orthorhombic Re2U, biaxially strained by +2% in the (001) plane
functional: PBEsol
average volume per atom: 17.8 Å3/atom
experimental value: unstrained Re2U (Cmcm): volume = 18.12 Å³/atom (diffraction)

Cu2FeMgN in P4/mmm, #123
functional: TM
DOS near EF (about ±0.4 eV): 0.506 states/eV per atom
largest single-site spin moment (m_max): 1.821 μ_B

NiVNb2 in Ama2, #40, +1.6% strain applied along the [010] axis
functional: rev-vdW-DF2
DOS near EF (about ±0.2 eV): 1.379 states/eV per atom

Cd4S2SeTe in P-4m2, #115
functional: PBEsol+D3(BJ)
computed direct band gap: 0.370 eV

Ta8Ru in I4/mmm
functional: PET-OMAD-S (machine-learned potential)
average volume per atom: 17.1 Å3/atom

CuNiRh4 in P3m1, #156, -2.4% axial strain along [0001] at fixed cross-section
functional: PBEsol
DOS near EF (about ±0.2 eV): 1.483 states/eV per atom
spin polarization near the Fermi level: -2.99 %
largest single-site spin moment (m_max): 0.657 μ_B
uniaxial stress (+ tensile, − compressive): -10.43 GPa

2H-WS2 in P6_3/mmc, #194, +1.2% shear, axes [1-100] and [0001]
functional: rVV10
strain energy: 0.120 meV atom⁻¹
τ_shear: 0.171 GPa

zircon-type VBiO4, +2.25% strain applied along the [001] axis
functional: r2SCAN
average volume per atom: 14.5 Å3/atom
experimental value: unstrained VBiO4 (I41/amd): volume = 14.63 Å³/atom (diffraction)

TaPtBr6 in C2/m, #12
functional: r2SCAN+rVV10
mass per unit volume: 6.096 g/cm3
mean nearest-neighbour distance: 2.477 Å
lattice parameter along the a axis: 12.75 Å
b: 6.941 Å
cell length c: 5.796 Å
conventional unit-cell parameter β: 114.6 deg

orthorhombic LaTiO3 in Pnma, -0.8% uniaxial strain along [001]
functional: PBEsol
DOS near EF (about ±0.4 eV): 0.454 states/eV per atom
strain energy: 0.411 meV atom⁻¹
uniaxial stress (+ tensile, − compressive): -1.298 GPa

In2K3Br5 in I4/mmm, #139, biaxially strained by -1.2% in the (100) plane
functional: GW (G0W0 from r2SCAN)
computed direct band gap: 3.030 eV

Mg2CdI6 in C2/m
functional: rev-vdW-DF2
conduction-band effective mass: 0.71 m_0

Nb3HfO8 in R-3m, #166
functional: PBEsol
average volume per atom: 10.2 Å3/atom

Li2SiSe2S in Cmc2_1, #36
functional: RS-DDH
computed band gap: 3.79 eV

Sr3Bi2S6 in R-3m
functional: TASK
conduction-band effective mass: 0.52 m_0

NbTaPdTe6 in Cm, #8
functional: rev-vdW-DF2
computed band gap: 0.00 eV

Ga4CoSc5 in P4/mmm, #123, -3% equibiaxial strain in (001), other strain components zero
functional: PBEsol
half-trace of the in-plane stress tensor (compression negative): -6.867 GPa

Cu5RuAl6 in Cmmm
functional: vdW-DF3-opt1
average volume per atom: 12.9 Å3/atom

HfSe in P6_3/mmc, #194
functional: PET-OMat-S (machine-learned potential)
incompressibility: 132 GPa

Au4B in R-3m, -2.4% biaxial strain in the (0001) plane
functional: LDA
DOS near EF (about ±0.2 eV): 0.364 states/eV per atom

S in P2_1/c, #14, biaxially strained by +1% in the (010) plane
functional: revM06
computed band gap: 4.97 eV
experimental value: unstrained S (Fddd): band gap = 2.65 eV (direct)

RhZnTe in F-43m, #216
functional: PBEsol
elastic stiffness c44: 23.29 GPa
Hill-averaged Poisson ratio: 0.416
longitudinal wave velocity of the polycrystalline aggregate: 4.157 km/s
speed of sound (shear waves, polycrystal): 1.578 km/s
elastic Debye temperature θD: 200.2 K

SnAu3Ag in C2/c, #15
functional: LDA
remark: doubtful: it includes the strain energy of another functional's geometry
heat of formation: -0.08 eV per atom

V2LuO6 in C2/m, #12
functional: SevenNet-0 (machine-learned potential)
remark: doubtful: it relaxed to a cell whose proportions differ from the given one's by over 8%
lowest Γ-point phonon frequency excluding acoustic modes (imaginary reported as negative): -144.2 cm^-1

Ga6PtSr in P4/mmm, #123
functional: MACE-MPA-0 (machine-learned potential)
elastic stiffness c44: 30.62 GPa
Hill-averaged Poisson ratio: 0.302
longitudinal wave velocity of the polycrystalline aggregate: 3.752 km/s
speed of sound (shear waves, polycrystal): 1.997 km/s
elastic Debye temperature θD: 243.4 K

Ga4Zn5Li in R-3m, #166
functional: HSE06
remark: doubtful: it includes the strain energy of another functional's geometry
heat of formation: 0.03 eV per atom

AlCaCl5 in C2/c, #15
functional: r2SCAN
mass per unit volume: 2.320 g/cm3
mean nearest-neighbour distance: 2.364 Å
lattice parameter along the a axis: 10.82 Å
b: 7.666 Å
cell length c: 9.283 Å
conventional unit-cell parameter β: 114.7 deg

GeSb2Se2Te2 in R-3m, #166, under an applied pressure of 0.5 GPa
functional: PBEsol
average volume per atom: 25.8 Å3/atom

ZrVSi2O7 in C2, spins ferromagnetic
functional: optB88-vdW
remark: doubtful: it includes the strain energy of another functional's geometry
heat of formation: -2.94 eV per atom

NbHf3CN2 in Imm2, #44
functional: SOGGA11
DOS near EF (about ±0.2 eV): 0.423 states/eV per atom

Zn6Ta7 in R-3m, #166
functional: N12
average volume per atom: 15.6 Å3/atom

PtReS3Se in P3m1, #156
functional: rVV10
remark: doubtful: the cell is unstable against strain in DFT
Hill shear modulus: 21.39 GPa
Young's modulus (Voigt–Reuss–Hill average): 55.91 GPa
elastic stiffness c11: 116.1 GPa
elastic stiffness c12: 66.52 GPa
elastic stiffness c13: 26.58 GPa
elastic stiffness c33: 42.64 GPa